TlLaGeSe4 (Pbca): theory against experiment

### Volume
| source | value | notes |
|---|---|---|
| r²SCAN+rVV10 | 28.09 Å³/atom | calculated |
| measured | 28.07 Å³/atom | 175 K, diffraction |